When Pd4S (palladium sulfide) in #114 (uniaxially strained by +2% along [110]) is calculated with DFT (LDA), the electronic density of states near the Fermi level (within about 0.2 eV) is 0.548 states/eV per atom.

When CaLa2Ru in R-3m is calculated with MS-PBEl, the electronic density of states near the Fermi level (within about 0.2 eV) is 0.745 states/eV per atom and the mean Fermi velocity ⟨v_F⟩ is 3.102 10⁵ m/s.

When unstrained AlCo2Ti (Fm-3m) is measured, the ordered moment is 0.35 μB (for Co). We ran vdW-DF-cx on Heusler AlCo2Ti in #225 (uniaxially strained by +1% along [110]) and found that its electronic density of states near the Fermi level (within about 0.2 eV) is 0.545 states/eV per atom, its mean Fermi velocity ⟨v_F⟩ is 2.889 10⁵ m/s, its spin polarization near E_F is 45.51 % and its maximum local spin moment is 0.519 Bohr magnetons.

When Ga3BN2P2 in #156 (using the Al3BN2P2 cell parameters) is calculated with DFT-PBEsol, the electronic density of states near the Fermi level (within about 0.2 eV) is 0.060 states/eV per atom.

When the Mg-Nb-Pd compound Mg2NbPd3 in #123 is calculated with AM05, the electronic density of states near the Fermi level (within about 0.2 eV) is 0.453 states/eV per atom.

When V3MoN4 (vanadium molybdenum nitride) in #187 is calculated with SOGGA11, the electronic density of states near the Fermi level (within about 0.2 eV) is 0.345 states/eV per atom.

We ran DFT (LDA) on AgGeP in R3m and found that its electronic density of states near the Fermi level (within about 0.2 eV) is 0.327 states/eV per atom and its mean Fermi velocity ⟨v_F⟩ is 7.572 10⁵ m/s.

We ran vdW-DF-cx on the Au-Al compound Au4Al3 in #139 (+1.8% shear, axes [110] and [001]) and found that its electronic density of states near the Fermi level (within about 0.2 eV) is 0.168 states/eV per atom.

When AuAg4In in P3m1 is calculated with r2SCAN+SOC (remark: doubtful), the electronic density of states near the Fermi level (within about 0.2 eV) is 0.256 states/eV per atom.

When the Pd-In compound PdIn2 in #140 is calculated with r2SCAN+rVV10 (remark: doubtful), the electronic density of states near the Fermi level (within about 0.2 eV) is 0.353 states/eV per atom.

We ran r2SCAN+rVV10 on the Hf-Au-Ni-Cu compound HfAuNiCu in #47 and found that its electronic density of states near the Fermi level (within about 0.2 eV) is 0.961 states/eV per atom and its mean Fermi velocity ⟨v_F⟩ is 2.824 10⁵ m/s.

We ran DFT-HSE06 on the Ba-Ir-Zn-In compound BaIrZnIn in #160 and found that its electronic density of states near the Fermi level (within about 0.2 eV) is 0.584 states/eV per atom and its mean Fermi velocity ⟨v_F⟩ is 4.104 10⁵ m/s.

We ran DFT-HSE06 on TiCu3 in Pm-3m and found that its electronic density of states near the Fermi level (within about 0.2 eV) is 0.738 states/eV per atom, its spin polarization near E_F is 42.26 % and its maximum local spin moment is 1.420 Bohr magnetons.

We ran DFT-HSE06 on the Sr-La-Hg compound SrLa2Hg3 in #123 (+3% shear, axes [100] and [001]) and found that its electronic density of states near the Fermi level (within about 0.2 eV) is 0.766 states/eV per atom, its E_strain is 1.724 meV atom⁻¹ and its shear stress is 0.658 GPa.

When the Ca-Au compound CaAu2 in #74 is calculated with DFT (LDA), the electronic density of states near the Fermi level (within about 0.2 eV) is 0.317 states/eV per atom.

When the La-Y-Pd-Ga compound LaYPd2Ga2 in #164 (using the LaScPd2Ga2 cell parameters) is calculated with vdW-DF2, the electronic density of states near the Fermi level (within about 0.2 eV) is 0.750 states/eV per atom.

When the Cu-Pt-In compound Cu2PtIn in #139 (using the Rh2PtIn cell parameters) is calculated with SG4, the electronic density of states near the Fermi level (within about 0.2 eV) is 0.358 states/eV per atom and the mean Fermi velocity ⟨v_F⟩ is 9.727 10⁵ m/s.

We ran optPBE-vdW on the Sr-Zn-Al compound SrZn3Al in #107 and found that its electronic density of states near the Fermi level (within about 0.2 eV) is 0.489 states/eV per atom.

We ran DFT-r2SCAN on the Sr-Ca-Zn-Ga compound SrCaZnGa in #38 and found that its electronic density of states near the Fermi level (within about 0.2 eV) is 0.700 states/eV per atom, its mean Fermi velocity ⟨v_F⟩ is 3.945 10⁵ m/s, its orientationally averaged unscreened plasma frequency is 3.378 eV and its direction-averaged ρλ is 20.02 10⁻¹⁶ Ω m².

We ran DFT (LDA) on MgSn5 in R32 and found that its electronic density of states near the Fermi level (within about 0.2 eV) is 0.516 states/eV per atom.

We ran DFT-PBEsol on the Zr-Co-Zn compound ZrCoZn in #63 (uniaxially strained by +1.6% along [001]) and found that its electronic density of states near the Fermi level (within about 0.2 eV) is 0.592 states/eV per atom, its E_strain is 1.959 meV atom⁻¹ and its σ (uniaxial, tension positive) is 2.517 GPa.

We ran DFT-HSE06 on ordered Ta3Mo0.5W1.5 in #38 and found that its electronic density of states near the Fermi level (within about 0.2 eV) is 0.699 states/eV per atom.

When Ti2Mo2N3 (titanium molybdenum nitride) in #12 is calculated with HISS, the electronic density of states near the Fermi level (within about 0.2 eV) is 0.331 states/eV per atom.

When the Ag-Al compound AgAl4 in #166 (using the CoAl4 cell parameters) is calculated with DFT-HSE06, the electronic density of states near the Fermi level (within about 0.2 eV) is 0.277 states/eV per atom.